r2SCAN+rVV10 run on InO (I4/mmm) finished: theoretical width of the largest electronic gap close to EF = 1.130 eV, theoretical HOMO-LUMO gap = 1.130 eV
mBEEF run on Ge2As2Te5 (P-3m1, trigonal) finished: theoretical width of the largest electronic gap close to EF = 0.345 eV, theoretical HOMO-LUMO gap = 0.345 eV
DD-RSH-CAM run on Y2FrF7 (Cmmm, orthorhombic), neutral Y vacancy, periodic cell with 30 atoms (remark: doubtful) finished: theoretical width of the largest electronic gap close to EF = 6.689 eV
HSE06 run on AgScSrSSe2 (Cmcm, orthorhombic), neutral Li interstitial, periodic cell with 36 atoms (remark: doubtful: a missing or small moment may come from starting with too little spin, or none) finished: theoretical width of the largest electronic gap close to EF = 1.911 eV, theoretical HOMO-LUMO gap = 0.000 eV
HSE06 run on AgAlSe2O8 (C2/m), S substituting for Se, 1 in 8 finished: theoretical width of the largest electronic gap close to EF = 3.889 eV, theoretical HOMO-LUMO gap = 3.889 eV
LDA+U run on V2BaO6 (C222, orthorhombic) finished: theoretical width of the largest electronic gap close to EF = 3.067 eV, theoretical HOMO-LUMO gap = 3.067 eV
r2SCAN run on Sn2CdPb3S6 (P-1, triclinic), Sb substituting for Pb (site 1 of 2), site fraction 1/9 (remark: doubtful: the cells may differ in a second way, such as a distortion that only some of them made, so their differences needn't come from the stated change) finished: theoretical width of the largest electronic gap close to EF = 1.003 eV
DD-RSH-CAM run on Cs2TeI6 (Fm-3m, cubic), neutral I vacancy, periodic cell with 36 atoms finished: theoretical width of the largest electronic gap close to EF = 1.896 eV, theoretical HOMO-LUMO gap = 1.896 eV, total spin magnetic moment of the cell = 1 μ_B, largest on-site spin moment = 0.422 μ_B; vs experiment: undoped Cs2TeI6 (Fm-3m): band gap 1.5 eV (indirect)
PBEsol run on Ga7P4AsSb2 (Cm, monoclinic), neutral As-on-Sb antisite (site 2 of 2), periodic cell with 28 atoms (remark: doubtful: it relaxed to a cell whose proportions differ from the given one's by over 8%) finished: theoretical width of the largest electronic gap close to EF = 0.362 eV, theoretical HOMO-LUMO gap = 0.362 eV
HSE06 run on cubic perovskite NiKF3, Tl substituting for K, site fraction 1/6 finished: theoretical width of the largest electronic gap close to EF = 5.029 eV, theoretical HOMO-LUMO gap = 5.029 eV, total spin magnetic moment of the cell = 0.000 μ_B, largest on-site spin moment = 1.764 μ_B; vs experiment: undoped NiKF3 (cubic perovskite, Pm-3m): band gap 6.2 eV (approximate value)
HSE06 run on ZnHg2S2Se (Cm, monoclinic), Te substituting for S (site 4 of 4), site fraction 1/12 finished: theoretical width of the largest electronic gap close to EF = 0.774 eV, theoretical HOMO-LUMO gap = 0.774 eV
GW (G0W0@r2SCAN) run on NbVO5 (Pnma), S substituting for O (site 4 of 4), 1 in 20 finished: theoretical width of the largest electronic gap close to EF = 2.958 eV, theoretical HOMO-LUMO gap = 2.958 eV
HSE06 run on Zn3CdMg3O7 (Cm, monoclinic), neutral Zn vacancy (site 1 of 3), periodic cell with 28 atoms finished: theoretical width of the largest electronic gap close to EF = 1.247 eV, theoretical HOMO-LUMO gap = 0.680 eV, total spin magnetic moment of the cell = 2 μ_B, largest on-site spin moment = 0.537 μ_B
HSE06 run on AlGa7P8 (R3m, rhombohedral), neutral Ga vacancy (site 4 of 7), periodic cell with 48 atoms finished: theoretical width of the largest electronic gap close to EF = 1.273 eV, theoretical HOMO-LUMO gap = 0.000 eV
LDA run on V2Mg2O7 (C2/m, monoclinic), neutral O vacancy (4-fold site), periodic cell with 33 atoms (remark: doubtful) finished: theoretical width of the largest electronic gap close to EF = 2.503 eV
r2SCAN run on ZnBa2Te2F2 (P-4m2, tetragonal), Ga substituting for Zn, site fraction 1/4 finished: theoretical width of the largest electronic gap close to EF = 1.119 eV, theoretical HOMO-LUMO gap = 0.000 eV
r2SCAN+D3(BJ)-ATM run on pyrite-type ZnO2, Sc substituting for Zn, site fraction 1/16 finished: theoretical width of the largest electronic gap close to EF = 2.027 eV, theoretical HOMO-LUMO gap = 0.000 eV; vs experiment: ZnO2 (Pa-3): band gap 4.6 eV (nanostructure, optical absorption)
B3PW91 run on PdBaS2 (Cmcm, orthorhombic), Sb substituting for S, site fraction 1/16 (remark: doubtful: the step to a band edge, which was taken from another method's bands, may not hold here) finished: theoretical width of the largest electronic gap close to EF = 1.295 eV, theoretical HOMO-LUMO gap = 1.295 eV
AM05 run on chalcopyrite AlAgTe2 finished: theoretical width of the largest electronic gap close to EF = 1.307 eV, theoretical HOMO-LUMO gap = 1.307 eV; vs experiment: band gap 2.27 eV (chalcopyrite, 300 K)
HSE06 run on Na3Ca2TaO6 (Fddd), S substituting for O (site 1 of 2), 1 in 12 finished: theoretical width of the largest electronic gap close to EF = 4.668 eV, theoretical HOMO-LUMO gap = 4.668 eV
DD-r2SCANH run on Ga7P6As (Cm, monoclinic) finished: theoretical width of the largest electronic gap close to EF = 2.202 eV, theoretical HOMO-LUMO gap = 2.202 eV
r2SCAN run on TiAg4Se4 (I-42m, tetragonal), In substituting for Ti, site fraction 1/4 finished: theoretical width of the largest electronic gap close to EF = 1.009 eV, theoretical HOMO-LUMO gap = 0.000 eV
HISS run on RhKTe2 (R3m, rhombohedral), Sn substituting for Rh, site fraction 1/7 finished: theoretical width of the largest electronic gap close to EF = 0.534 eV, theoretical HOMO-LUMO gap = 0.301 eV, total spin magnetic moment of the cell = 1 μ_B, largest on-site spin moment = 0.138 μ_B
r2SCAN+D3(BJ) run on Mg2SiO4 (Cmc21, orthorhombic), Ge substituting for Mg (6-fold site), site fraction 1/20 finished: theoretical width of the largest electronic gap close to EF = 3.807 eV, theoretical HOMO-LUMO gap = 3.807 eV; vs experiment: undoped Mg2SiO4 (forsterite, Pnma): band gap 8.7 eV (300 K, normal-incidence specular reflectance)
HSE06 run on Cd2OS (Cmc21) finished: theoretical width of the largest electronic gap close to EF = 1.072 eV, theoretical HOMO-LUMO gap = 1.072 eV
PBEsol run on SnCdAg2S2Se2 (C2, monoclinic), I substituting for Se, site fraction 1/8 (remark: doubtful) finished: theoretical width of the largest electronic gap close to EF = 0.204 eV
r2SCANh run on beta-FeB4O7 (remark: doubtful) finished: theoretical width of the largest electronic gap close to EF = 2.626 eV
PBEsol run on InAl3P3Sb (R3m), Zn substituting for Al (next to 4 P), 1 in 12 (remark: doubtful: the moment doesn't fit the electron count, so bands are partly filled on this k-mesh) finished: theoretical width of the largest electronic gap close to EF = 0.434 eV, theoretical HOMO-LUMO gap = 0.000 eV
HSE06 run on Be2HgZnSe4 (Cm) finished: theoretical width of the largest electronic gap close to EF = 2.094 eV, theoretical HOMO-LUMO gap = 2.094 eV
PBEsol run on Mg3BN3 (P4/mmm, tetragonal), Au substituting for Mg (5-fold site), site fraction 1/24 finished: theoretical width of the largest electronic gap close to EF = 0.410 eV, theoretical HOMO-LUMO gap = 0.000 eV
HISS run on Ga3InAs4 (Pmm2, orthorhombic) finished: theoretical width of the largest electronic gap close to EF = 1.282 eV, theoretical HOMO-LUMO gap = 1.282 eV; vs experiment: In0.25Ga0.75As (alloy, F-43m): band gap 1.18 eV (film, strained on GaAs, optical measurement)
HSEsol run on clinopyroxene MgGeO3 (C2/c), Au substituting for Mg (site 2 of 2), 25% Au finished: theoretical width of the largest electronic gap close to EF = 1.908 eV, theoretical HOMO-LUMO gap = 1.908 eV, total spin magnetic moment of the cell = 1 μ_B, largest on-site spin moment = 0.588 μ_B; vs experiment: undoped MgGeO3 (Pbca): optical gap 5.68 eV (polycrystal, 295 K, diffuse reflectance)